DFT results

Compound & Symmetry & System & experiment & Method & Remark & Result \\
\hline
HfGeO$_{4}$ & Cmmm & (100) slab, film 13.1 angstroms in thickness & - & HSE06@PBE & - & CBM depth below vacuum 6.47 eV \\
WSSe & R3m & two-dimensional (2D) nanosheet, 1 layer thick & - & DFT-LDA & doubtful & VBM depth below vacuum 5.25 eV \\
Bi3SbO4Br4 & I4mm & - & - & SevenNet-l3i5+D3(BJ) (machine-learned potential) & - & bulk modulus B$_{0}$ 37 GPa \\
NiCoB2 & P21/m & - & - & DFT-LDA & - & DOS within ~0.2 eV of E$_{F}$ 0.470 states/eV per atom \\
AgMg & R-3m & - & - & GGA-PBEsol & - & DOS within ~0.4 eV of E$_{F}$ 0.319 states/eV per atom \\
AuCs$_{3}$Ge$_{4}$ & Pmmn & - & volume 35.69 Å³/atom (diffraction) & GGA-PBEsol & - & mean atomic volume 35.0 A^3/atom \\
Si & - & - & band gap 1.11 eV (diamond, 298 K) & PBE0 & - & calculated band-gap energy 1.89 eV \\
Al2GaB3N3P3 & P31m & (10-10) surface, 4.8 Å film & - & PBE0@PBE & - & CBM depth below vacuum 3.30 eV \\